DFT results

r²SCAN+rVV10 gives TaTe$_{2}$ [Fmm2] a largest sphere-integrated spin magnetic moment of 0.46 μ_B.
r2SCAN predicts that SrRhAuGa$_{2}$ [P4/nmm] has a hyperbolic bandwidth of 0.00 eV and an average interband dielectric loss factor ε″ over the 800–2500 nm band of 33.
r2SCAN gives PtGaSn [F-43m] a compression modulus of 118 GPa.
r2SCAN predicts that TaCrB [Pnma] has a lightness in the CIE L*a*b* color space of 78, an a* coordinate in CIELAB color space of 0.00, a b* coordinate in CIELAB colour space of 1 and a metric chroma C*$_{ab}$ of 1.
r2SCAN gives Li$_{2}$Ba$_{3}$V$_{2}$O$_{7}$Cl$_{4}$ [C2/m] a second-order elastic constant C$_{11}$ of 95.2 GPa, a second-order elastic constant C$_{12}$ of 33.6 GPa, a second-order elastic constant C$_{13}$ of 36.3 GPa, a second-order elastic constant C$_{22}$ of 76.6 GPa, a second-order elastic constant C$_{23}$ of 26.4 GPa and a second-order elastic constant C$_{33}$ of 92.6 GPa.
r2SCAN gives Ni$_{3}$AsS [Pmc2$_{1}$] a ratio of absorption cross-section to particle volume for a small sphere suspended in water at wavelengths of 400 to 700 nm of 19 μm²/μm³ and a ratio of absorption cross-section to particle volume for a small sphere suspended in water at wavelengths of 700 to 1350 nm of 5.3 μm²/μm³.
r²SCAN+rVV10 predicts that C$_{14}$H$_{8}$N$_{2}$O$_{9}$Ru$_{3}$ [P-1] has a shortest H–C distance of 1.08 Å, a shortest C–O distance of 1.14 Å, a shortest N–C distance of 1.34 Å, a shortest H–Ru distance of 1.79 Å and a shortest Ru–C distance of 1.87 Å.
r²SCAN+U gives stibivanite-2O (VSb$_{2}$O$_{5}$) an atomic volume of 15.1 A^3/atom. In experiments on it, the volume is 14.77 Å³/atom (diffraction).
r2SCAN predicts that La2AgZn3Al4 [P-4m2] has a V$_{zz}$ at the La nucleus of 5.46 ×10²¹ V/m², a La-site field-gradient asymmetry parameter of 0.35, a modulus of the lanthanum nuclear quadrupole coupling e²Qq/h of 27.2 MHz, a La NQR frequency ν$_{NQR}$ (highest line) of 5.76 MHz, a V$_{zz}$ at the Ag nucleus of -5.44 ×10²¹ V/m² and an Ag-site field-gradient asymmetry parameter of 0.00.
r2SCAN gives AlPO4 [P-1] an electron effective mass m$_{n}$* (density of states) of 0.67 mₑ, a CB effective density of states at room temperature of 1.4e+19 cm^-3, an energy offset of the second conduction band from the first of 0.89 eV, a hole effective mass of 13 mₑ, a valence-band density-of-states effective mass of 9.7 mₑ and an effective density of states at the valence band edge at room temperature of 7.6e+20 cm^-3.
r²SCAN+U gives CuNiF5 [Immm] a modulus of the nickel nuclear quadrupole coupling e²Qq/h of 36.1 MHz and a Ni NQR frequency ν$_{NQR}$ (highest line) of 18.1 MHz.
r²SCAN+U gives LiTlCuF6 [C2/c] a 2p-projected electron count per F site in the occupied bands of 5.7 and a DOS-weighted average of E − E$_{VBM}$ over occupied F 2p states of -2.97 eV.
r2SCAN gives CdPdPt2O6 [Cmmm] a rigidity modulus of 72.9 GPa, a modulus of elasticity of 196 GPa, a Poisson ratio of 0.35, a mass per unit volume of 10 g/cc, a modulus of hydrostatic compression of 213 GPa and a universal anisotropy index A^U of 0.97.
r2SCAN gives Ir2NiGa [Fm-3m] a PDOS(E$_{F}$) of iridium 5d orbitals per eV per atom of Ir of 0.69, a PDOS(E$_{F}$) of nickel 3d orbitals per eV per atom of Ni of 1.36, a PDOS(E$_{F}$) of gallium 4s orbitals per eV per atom of Ga of 0.015 and a PDOS(E$_{F}$) of gallium 4p orbitals per eV per atom of Ga of 0.11.
r2SCAN predicts that BaPbTc2O8 [C2/m] has a shortest Tc–O distance of 1.76 Å, a shortest Pb–O distance of 2.51 Å and a shortest Ba–O distance of 2.71 Å.
r2SCAN predicts that InBaF5 [P21/c] has an energy above the convex hull of 21 meV per atom, a cohesion energy of 4.69 eV atom⁻¹ and a mass per unit volume of 5.07 g/cc.